[vdW-DF-C09] rock-salt barium monoselenide (Fm-3m), -1% uniaxial strain along [110] (remark: doubtful): electron effective mass = 0.36 m_0
[r2SCAN] Ta2Mo2CN (I-4m2): atomic volume = 12.8 Å³ per atom
[PBEsol on HSE06 bands with spin–orbit coupling] rutile tin(IV) oxide (P4_2/mnm), -1.5% biaxial strain in the (001) plane: electron mobility (directional average, 300 K) = 319.9 cm²/Vs, average electron mobility in the strained plane at 300 K = 272.1 cm²/Vs, cross-plane electron mobility (normal to the strained plane, 300 K) = 415.5 cm²/Vs; vs lab value: unstrained SnO2 (P42/mnm): electron mobility 260 cm²/(V s) (approximate)
[PBEsol] HfTiN (Pmn2_1): polycrystalline longitudinal sound velocity = 5.982 km/s, polycrystalline transverse sound velocity = 3.351 km/s, Θ_D (elastic) = 465.6 K
[LDA] A-lanthanum sesquioxide: atomic volume = 15.5 Å³ per atom; vs lab value: La2O3 (Ia-3): volume 18.62 Å³/atom (diffraction)
[PBEsol] anatase (titanium(IV) oxide): electron effective mass = 0.56 m_0; vs lab value: electron mass 1 m_e (anatase, smallest effective mass, slightly oxygen-deficient)
[PBEsol] BGaAs2 (P-4m2): elastic constant C33 = 180.4 GPa, elastic constant C44 = 80.46 GPa, polycrystalline Poisson's ratio ν (Hill average) = 0.217, empirical Vickers hardness estimate = 10.14 GPa, polycrystalline longitudinal sound velocity = 5.887 km/s, polycrystalline transverse sound velocity = 3.538 km/s
[optB88-vdW] thallium bismuth ditelluride (R-3m): atomic volume = 36.9 Å³ per atom
[PBEsol] TiTaNb2C4 (P4/mmm): lowest zone-center optical phonon frequency (negative if imaginary) = 179.6 cm⁻¹, phonon contribution to the basal-plane electrical resistivity at 300 K = 16.01 μΩ·cm, ρ_c (phonon-limited, 300 K) = 15.69 μΩ·cm, dimensionless electron–phonon coupling λ_el-ph = 0.604, electron mean free path at 300 K = 5.263 nm
[MACE-MPA-0 (machine-learned potential)] TaCo2Al (P4/mmm) (remark: doubtful: it relaxed to a cell whose proportions differ from the given one's by over 8%): shear modulus (VRH average) = 68.87 GPa, isotropic Young's modulus in the Voigt–Reuss–Hill (VRH) scheme = 186.0 GPa, elastic constant C11 = 293.5 GPa, elastic constant C12 = 140.5 GPa, elastic constant C13 = 183.7 GPa, elastic constant C33 = 258.6 GPa
[PBEsol] rock-salt ScS (Fm-3m), +1% biaxial strain in the (111) plane: phonon contribution to the basal-plane electrical resistivity at 300 K = 30.62 μΩ·cm, ρ_c (phonon-limited, 300 K) = 29.93 μΩ·cm, dimensionless electron–phonon coupling λ_el-ph = 0.826, electron mean free path at 300 K = 2.931 nm; vs lab value: unstrained ScS (Fm-3m): resistivity 20 μΩ cm (300 K); unstrained ScS (rocksalt, Fm-3m): electron–phonon coupling constant 0.61 (ceramic, by McMillan's formula, specific heat with McMillan formula)
[r2SCAN] TiIr3 (I4/mmm): atomic volume = 14.4 Å³ per atom; vs lab value: TiIr3 (Pm-3m): volume 14.21 Å³/atom (diffraction)
[PBEsol] HgZnSTe (R3m): elastic constant C44 = 17.25 GPa, polycrystalline Poisson's ratio ν (Hill average) = 0.334, polycrystalline longitudinal sound velocity = 3.513 km/s, polycrystalline transverse sound velocity = 1.754 km/s, Θ_D (elastic) = 196.3 K
[PBEsol] Ba2LaTaO6 (R-3) (remark: without LO-TO splitting): highest-frequency Γ mode without LO–TO splitting = 775 cm⁻¹
[PBE0@PBE] Cs3BrCl2 (P-3m1): calculated E_gap = 7.12 eV
[PET-OMat-S+D3(BJ) (machine-learned potential)] aluminium nitride (F-43m): mean phonon thermal conductivity κ_ph at a temperature of 300 K = 320.8 W/(m·K), average lattice thermal conductivity of the isotopically pure crystal at 300 K = 321.4 W/(m·K); vs lab value: AlN (wurtzite, P63mc): thermal conductivity 2.85 W/(cm K) (300 K, highest measured value)
[LDA] In2AlP2As (I-4m2): atomic volume = 23.8 Å³ per atom
[PET-OMAD-S (machine-learned potential)] HgZnTe2 (P3m1): atomic volume = 31.2 Å³ per atom
[HSEsol] marcasite-type OsP2 (Pnnm): calculated E_gap = 1.48 eV; vs lab value: band gap 1.2 eV (powder, 300 K, optical reflectance)
[PBEsol] CsI (Fm-3m): atomic volume = 55.6 Å³ per atom; vs lab value: CsI (Pm-3m): volume 47.62 Å³/atom (diffraction)
[PBEsol] NaAu (Fd-3m): electron mean free path at 300 K = 10.01 nm
[PBEsol] c-boron monophosphide, +2.4% biaxial strain in the (001) plane: density = 2.894 g/cm³, mean nearest-neighbour (NN) spacing = 1.983 Å, minimum first-shell coordination distance d_min of B = 1.983 Å, first-shell B bond distance (max.) = 1.983 Å, (001) out-of-plane strain = -1.137 %; vs lab value: unstrained BP (cubic, F-43m): density 2.97 g/cm³ (theoretical density)
[PET-OMAD-S (machine-learned potential)] rock-salt yttrium monoarsenide: atomic volume = 23.8 Å³ per atom; vs lab value: volume 24.21 Å³/atom (diffraction)
[r2SCAN] fcc scandium(II) hydride: electronic density of states near the Fermi level (within about 0.2 eV) = 0.223 states/eV per atom, mean Fermi velocity ⟨v_F⟩ = 5.923 10⁵ m/s